crystal, space group, system, expt., functional, remark, volume [Å³ per atom]
ordered ZnSe₀.₅Te₀.₅, P3m1, -, -, PBE, -, 26
BFO, C2/m, -, "BiFeO3 (R3c): volume = 12.46 Å³/atom (298 K, diffraction)", r²SCAN, not the ground state; doubtful, 12
hcp Hf, P63/mmc, -, volume = 22.35 Å³/atom (diffraction), PET-MAD-S 1.6 (machine-learned potential), -, 23
Fe₂Co₃Au₃, Pmmm, at 16 gigapascals, -, PBE, -, 13
Ti2V2CN, C2/m, -, -, GFN1-xTB (tight binding), -, 11
ordered Sn₀.₂Si₀.₈C, I4̄m2, -, -, PBE, -, 12
Sr₂HfTiO₆, P4/mmm, +0.5% axial strain in the [100] direction, -, r²SCAN, -, 13
Cu₃Mg₂CdSb₄, P4̄2m, at 8 gigapascals, -, PBEsol, -, 22
V2CP MAX phase, P63/mmc, -, -, LDA, -, 11
wurtzite ZnS, P63mc, -1.6% biaxial strain in the (0001) plane, unstrained ZnS (P63mc): volume = 19.81 Å³/atom (diffraction), PBEsol, -, 19
HfTa2TiSi4, Pmmm, at 10 GPa, -, MACE-MPA-0 (machine-learned potential), -, 15
HfTa₂C₃, P3̄m1, under biaxial strain of -1.2% in the (0001) plane, -, PBE, -, 11